crystal  space group  system  method  cell volume per atom [Å^3/atom]  experiment
Mn2Fe3F15  No. 5  -  r2SCAN+U  12.7  -
Cs2NaNiO4  No. 11  -  r2SCAN+rVV10  18.7  -
ZnMoTeO6  No. 18  -  r2SCAN+D4  13.0  volume 13.16 Å³/atom (293 K, diffraction)
MgFeCrO4  Imma  -  r2SCAN+U  10.6  -
Na2AgI4  No. 1  -  DFT-r2SCAN  35.1  -
SrCoF4  No. 88  -  r2SCAN+U  14.3  -
layered perovskite K2MgF4  -  -  r2SCAN0  14.5  -
LuScFe3Co  No. 198  -  DFT-r2SCAN  14.9  -
GeF2  No. 19  -  r2SCAN+D4  15.6  volume 16.73 Å³/atom (diffraction)
Ti2V2C3P  No. 194  -  DFT-r2SCAN  10.6  -
LiMnF3  No. 160  -  r2SCAN+U  11.5  -
Ca2CdWO6  P21/c  -  r2SCAN+U  12.7  -
MnNi6AlH  No. 99  -  DFT-r2SCAN  10.1  -
Li2Fe2OSe3  No. 7  -  DFT-r2SCAN  19.3  -
Co2Ni2Be3Si3  P-3m1  -  DFT-r2SCAN  10.8  -
K2Mn5Sb4  No. 115  -  DFT-r2SCAN  27.7  -
EuRh3B2  No. 191  -  DFT-PBE  13.5  volume 13.16 Å³/atom (diffraction)
Cs2ZnCl2F2  No. 62  -  r2SCAN+rVV10  26.9  -
URuGe  No. 62  -  DFT-r2SCAN  18.8  -
Zr2TaB6  No. 191  -  DFT-r2SCAN  9.8  -
LiSr2Be2AlO6  No. 164  -  DFT-r2SCAN  10.8  -
HgSe  No. 75  -  DFT-r2SCAN  43.4  HgSe (F-43m): volume 27.98 Å³/atom (diffraction)
Li2AlTaO5  No. 129  -  r2SCAN+D4  10.8  -
HfVF6  No. 148  -  r2SCAN+U  16.1  HfVF6 (Fm-3m): volume 16.25 Å³/atom (diffraction)
LaMn6VO12  R-3  -  DFT-r2SCAN  10.4  -
chalcopyrite MnGeP2  -  -  DFT-HSE06  21.1  -
AuICl  No. 122  -  rev-vdW-DF2  30.2  -
Sc3Pb  No. 221  -  DFT-PBE  23.8  -
CaCo2Si2  No. 139  -  DFT-PBE  15.0  -
CePt2B  P6222  -  DFT-r2SCAN  17.3  volume 17.15 Å³/atom (diffraction)
Ni3SnSbS2  No. 166  spin polarisation off  r2SCAN+rVV10  16.4  -
NbFe4Al8  No. 139  -  DFT-r2SCAN  13.8  -